formula & space group & system & functional & remark & result & experiment \\
\hline
B20 MnSi & P213 & -0.75% biaxial strain in the (001) plane & LDA & - & DOS within ~0.2 eV of E$_{F}$ 0.918 states/eV per atom; spin polarization near the Fermi level -10.50 %; maximum site-projected spin moment 0.698 μ_B & unstrained MnSi (cubic B20, P213): ordered moment = 0.4 μB (for Mn, helimagnetic ordered state) \\
CrPS$_{4}$ & No. 12 & (001) in-plane biaxial strain of -2.25% & r2SCAN & - & net spin moment 0.50 μB per atom & - \\
ZrTi2NiSi4 & Pm & - & WC & - & DOS within ~0.2 eV of E$_{F}$ 0.578 states/eV per atom & - \\
Tl2SnTe3 & C2/m & - & rev-vdW-DF2 & - & atomic volume 35.5 Å3/atom & - \\
PbZrO$_{3}$ & No. 38 & - & HSE06 & - & theoretical VBM–CBM gap 3.68 eV & - \\
BiCl$_{3}$ & - & free-standing 2D crystal, uniaxial strain of -0.8% in the sheet plane, transverse to the shortest primitive vector & HSE06 & - & theoretical minimum direct band gap 4.315 eV & - \\
ordered Al$_{0.75}$Ga$_{0.25}$N & No. 156 & sheared by +1.5% between the [1$\bar{1}$00] and [0001] axes & PET-MAD-S 1.6+D3(BJ) (machine-learned potential) & - & total energy per atom referenced to zero strain 0.855 meV per atom; stress in shear 1.693 GPa & - \\
CdI2-type TiTe$_{2}$ & - & (0001) in-plane biaxial strain of -0.8% & r2SCAN+D3(BJ) & - & perpendicular strain ε$_{⊥}$ along the (0001) normal 0.662 % & - \\
4H-SiC & - & (10$\bar{1}$0) in-plane biaxial strain of -0.5% & PBE & - & theoretical VBM–CBM gap 2.20 eV & unstrained SiC (4H, P63mc): band gap = 3.3 eV (indirect) \\
AlN & - & +1.5% biaxial (0001) strain at constant perpendicular cell length & r2SCAN & without LO-TO splitting & highest-frequency Γ mode without LO–TO splitting 722 cm-1 & AlN (F-43m): highest zone-centre phonon = 646 cm⁻¹ (film, infrared spectroscopic ellipsometry) \\
ordered Ga$_{0.5}$Al$_{0.5}$N & No. 156 & (0001) in-plane biaxial strain of +3% & PBEsol & - & atomic volume 11.4 Å3/atom & - \\
CdZn3S3Te & P3m1 & - & PBEsol & - & Hill shear modulus 25.23 GPa; modulus of elasticity (Hill average) 66.85 GPa; elastic constant C$_{11}$ 97.25 GPa; elastic constant C$_{12}$ 47.44 GPa; elastic constant C$_{13}$ 40.39 GPa & - \\
Ge$_{2}$Si & No. 12 & - & AM05 & - & formation energy per atom 0.02 eV/atom & - \\
ordered Rb$_{0.5}$Li$_{0.5}$NbO$_{3}$ & No. 146 & - & r2SCAN & - & hole conductivity effective mass (directional harmonic mean) 3.157 m_0 & - \\
Sr$_{2}$H$_{2}$ClBr & No. 99 & uniaxially strained by -0.8% along [100] & PBEsol & - & atomic volume 19.9 Å3/atom & - \\
Na2MgF4 & I4/mmm & - & PBE & - & conduction-band effective mass 0.57 m_0 & - \\
ordered Sc$_{0.5}$Ga$_{0.5}$N & No. 12 & - & PBE & - & mass per unit volume 5.544 g/cm^3; mean nearest-neighbour (NN) spacing 2.160 angstrom; lattice parameter a 13.79 angstrom; cell parameter along the b axis 3.119 angstrom; lattice constant c 6.124 angstrom; lattice angle β of the conventional cell 103.2 deg & - \\
AgGaS$_{2}$ & No. 160 & - & PBE & - & atomic volume 19.6 Å3/atom & AgGaS2 (I-42d): volume = 21.30 Å³/atom (diffraction) \\
demicheleite-(Cl) (BiSCl) & No. 62 & (001) in-plane biaxial strain of +1% & r2SCAN+D3(BJ) & - & distance from chlorine to the furthest atom in its first coordination sphere 2.904 angstrom; perpendicular strain ε$_{⊥}$ along the (001) normal -1.520 % & - \\
Sc2Al3BN6 & Cm & - & r2SCAN & doubtful: it includes the strain energy of another functional's geometry & formation energy per atom -1.38 eV/atom & - \\
RuCoNi$_{2}$Si$_{8}$ & No. 8 & - & PBEsol & - & atomic volume 13.2 Å3/atom & - \\
Cd$_{5}$SnS$_{5}$Se & No. 156 & at 0.5 gigapascals & MACE-MPA-0 (machine-learned potential) & - & atomic volume 27.8 Å3/atom & - \\
Mn2SSe & P-6m2 & -1% uniaxial strain along [1-100] & PBEsol & - & net spin moment 0.00 μB per atom & - \\
GaAs & - & -3% biaxial (001) strain at constant perpendicular cell length & PBE0@PBE & - & theoretical minimum direct band gap 1.904 eV & unstrained GaAs (F-43m): band gap = 1.42 eV (300 K, bulk) \\